Simulation summary

Within LDA (VWN), TiSi2C3 (I-4m2, no. 119) (+2% (001) biaxial strain, out-of-plane dimension fixed) is found to have a theoretical band gap of 0.84 eV.

AlScN2 (P4/mmm, no. 123) (biaxially strained by +0.8% in the (100) plane) was studied in HSE06, where its theoretical band gap equals 1.80 eV.

Within PBEsol, GeSi5C6 (P3m1, no. 156) is found to have a theoretical band gap of 1.65 eV.

O1-NiO2 (biaxially strained by +1.5% in the (0001) plane) was studied in HSE06, where its theoretical band gap equals 2.18 eV.

Cd4S2SeTe (Cm, no. 8) (-1.5% uniaxial deformation along [010]) was studied in PBE, where its theoretical band gap equals 0.56 eV.

Si2TaGeO8 (Pmm2) was studied in PBE, where its theoretical band gap equals 0.00 eV.

GeSi3 (P3m1) (-3% biaxial strain in the (0001) plane) was studied in GW (G₀W₀@PBE), where its theoretical band gap equals 0.74 eV.

Within HSE06@PBE, Ge2As2Te5 (P-3m1, no. 164) (biaxially strained by -1.6% in the (0001) plane) is found to have a theoretical band gap of 0.43 eV.

Within WC, brownmillerite In2Ba2O5 (+1% uniaxial deformation along [100]) is found to have a theoretical band gap of 0.99 eV. Experiment gives In2Ba2O5 (Ima2) an optical gap of 2.94 eV (at an unstated temperature, by diffuse reflectance spectroscopy, on a polycrystal).

Sn2SSe (Pmm2, no. 25) was studied in PBE, where its theoretical band gap equals 0.35 eV.

Within GW (G₀W₀@PBE), LiAlH4 (P-43m) (+1.5% biaxial strain in the (110) plane, other dimensions held) is found to have a theoretical band gap of 6.27 eV.

Within LDA, ZrHfC2 (R-3m, no. 166) is found to have a theoretical band gap of 0.00 eV.

Within vdW-DF-cx, Nb (Im-3m) (at 2 GPa) is found to have a theoretical band gap of 0.00 eV. As measured, Nb (Im-3m) at ambient pressure has a band gap of 0 eV (a metal, no gap).

A two-dimensional structure of MoW3S7Te (biaxially strained in plane by +2.4%) was studied in GFN1-xTB (tight binding), where its theoretical band gap equals 1.44 eV.

Mo2W2Se3Te5 (Pm, no. 6) (biaxially strained by +1.5% in the (001) plane) was studied in LDA, where its theoretical band gap equals 0.00 eV.

Within LDA, a sheet of PbCl2 (on the lattice of PbBr2) is found to have a theoretical band gap of 2.69 eV.

Within r2SCAN, ZrPbNAs (P3m1, no. 156) is found to have a theoretical band gap of 0.00 eV.

Within PBE, BaAl2SnO6 (R32) (at 4.5 GPa) is found to have a theoretical band gap of 0.30 eV.

Within HSEsol, Zr2Sn2SSe7 (P3m1, no. 156) is found to have a theoretical band gap of 0.98 eV.

SbNbN2Cl2 (R3m, no. 160) (+6.75% [1-100]/[0001] shear strain) was studied in PBE+D3(BJ), where its theoretical band gap equals 0.00 eV.

Within GW (G₀W₀@PBEsol), Pb4SSe3 (Pmm2, no. 25) (remark: doubtful: the step to a band edge, which was taken from another method's bands, may not hold here) is found to have a theoretical band gap of 0.48 eV.

Within r2SCAN, WC-type MoN (P-6m2, no. 187) (+1% uniaxial deformation along [1-100]) is found to have a theoretical band gap of 0.00 eV. Experiment gives unstrained MoN (P63mc) a band gap of 0 eV (a metal, no gap).

Within RPBE, In2GaAl3N6 (P31m) (+2.4% uniaxial strain along [0001], other dimensions held) is found to have a theoretical band gap of 1.34 eV.

cubic AlLaO3 (Pm-3m, no. 221) (+2% (111) biaxial strain, out-of-plane dimension fixed) was studied in GW (G₀W₀@PBEsol), where its theoretical band gap equals 4.67 eV. Experimentally, unstrained AlLaO3 (perovskite, R-3c) has a band gap of 5.6 eV.

Within vdW-DF-C09, V2SSe3 (P3m1, no. 156) is found to have a theoretical band gap of 0.00 eV.

SnGeSeTe (Pmn2_1, no. 31) (+1.5% uniaxial deformation along [100]) was studied in LDA (VWN), where its theoretical band gap equals 0.28 eV.

Ni2FeB3 (C2/m, no. 12) was studied in PBE, where its theoretical band gap equals 0.00 eV.

Within HSE06, Bi2O2Se (I4/mmm, no. 139) (+1.5% [100]/[001] shear strain) is found to have a theoretical band gap of 1.00 eV.

Within LDA, Ge2Sc2Te5 (P-3m1, no. 164) is found to have a theoretical band gap of 0.63 eV.

alpha-quartz GeO2 (P3221) was studied in PBE0, where its theoretical band gap equals 5.84 eV. Experiment gives GeO2 (P3221) a band gap of 6.6 eV (hexagonal, quartz type).

NbCrPbSrO6 (F-43m, no. 216) (biaxially strained by -2.25% in the (001) plane) was studied in HSE06, where its theoretical band gap equals 2.98 eV.

Ru2PdNiSi4 (Pm) was studied in SCAN, where its theoretical band gap equals 0.00 eV.